First-principles data

* ZrSn3S8 in R-3m: DFT-PBEsol calculated width of the largest electronic gap close to E_F 0.555 eV, calculated HOMO-LUMO gap 0.555 eV
* rhombohedral Cs₄HgCdTe₂ (cesium mercury cadmium telluride) in R-3m, rhombohedral, neutral Hg(Cd), -2% biaxial strain in the (0001) plane (cubic {111}), 32-atom supercell: DFT-PBE calculated width of the largest electronic gap close to E_F 1.687 eV, calculated HOMO-LUMO gap 1.687 eV
* HfZr3O8 in Pmm2, neutral F interstitial, 24-atom cell: DFT-PBEsol calculated width of the largest electronic gap close to E_F 3.849 eV, calculated HOMO-LUMO gap 0.000 eV
* rock-salt MgS in Fm-3m, neutral S vacancy, 32-atom cell: PBE+D3 calculated width of the largest electronic gap close to E_F 1.370 eV, calculated HOMO-LUMO gap 1.370 eV
* monoclinic GaAl₂BAs₄ in Pm, monoclinic: PBE+D3 calculated width of the largest electronic gap close to E_F 0.506 eV, calculated HOMO-LUMO gap 0.506 eV
* layered LiCoO₂ in R-3m, rhombohedral: PBE0 calculated width of the largest electronic gap close to E_F 5.099 eV, calculated HOMO-LUMO gap 5.099 eV
* trigonal GaAlN₂ (gallium aluminum nitride) in P3m1, trigonal, neutral Al(Ga), -2% biaxial strain in the (0001) plane, 36-atom supercell: DFT (LDA) calculated width of the largest electronic gap close to E_F 3.079 eV, calculated HOMO-LUMO gap 3.079 eV
* trigonal MgCdZnTe₃ (magnesium cadmium zinc telluride) in P3m1, trigonal: optB88-vdW calculated width of the largest electronic gap close to E_F 1.048 eV, calculated HOMO-LUMO gap 1.048 eV
* trigonal Se in P3₁21, trigonal, Br(Se), 5.56% Br-doped: r2SCAN+D4 calculated width of the largest electronic gap close to E_F 0.291 eV, calculated HOMO-LUMO gap 0.000 eV; vs measured: undoped Se (hexagonal (grey, metallic), P3121): band gap 1.79 eV (300 K)
* rhombohedral GaAl₃O₆ (gallium aluminum oxide) in R3, rhombohedral, neutral v(O) (site 2 of 2), calculated in a cell of 40 atoms: HSE06@PBE calculated width of the largest electronic gap close to E_F 3.809 eV, calculated HOMO-LUMO gap 3.809 eV; vs measured: GaAl3O6 (alloy, R-3c): band gap 7.88 eV (film, XPS energy-loss onset)
* ferroelectric LiNbO3 in R3c, N substituting for O, 1 in 24: HSE06@PBE calculated width of the largest electronic gap close to E_F 1.999 eV, calculated HOMO-LUMO gap 1.982 eV, total spin moment m_s of the cell 1 Bohr magnetons, max. atomic spin moment m_s 0.271 Bohr magnetons; vs measured: undoped LiNbO3 (R3c): optical gap 3.8 eV (optical absorption)
* hexagonal SiO₂ in P6₃22, hexagonal, Sn(Si), 1-in-12 replacement: PBE0@PBE calculated width of the largest electronic gap close to E_F 6.726 eV, calculated HOMO-LUMO gap 6.726 eV; vs measured: undoped SiO2 (amorphous, fused silica): band gap 9.0 eV (298 K)
* 2H-SnS2 in P-3m1: LDA (VWN) calculated width of the largest electronic gap close to E_F 1.156 eV, calculated HOMO-LUMO gap 1.156 eV; vs measured: band gap 2.28 eV (single crystal, XPS and inverse photoemission)
* Zn6SSe5 in P3m1, neutral Zn vacancy (site 3 of 6), 48-atom cell: DFT (LDA) (remark: doubtful) calculated width of the largest electronic gap close to E_F 1.228 eV
* TiSn3S6Se2 in Cm, neutral S-on-Sn antisite (next to 5 S and 1 Se), 24-atom cell: PW91 calculated width of the largest electronic gap close to E_F 0.294 eV, calculated HOMO-LUMO gap 0.294 eV
* wurtzite BN: GFN1-xTB (tight binding) calculated width of the largest electronic gap close to E_F 9.657 eV, calculated HOMO-LUMO gap 9.657 eV; vs measured: BN (hexagonal, P63/mmc): band gap 5.8 eV (298 K)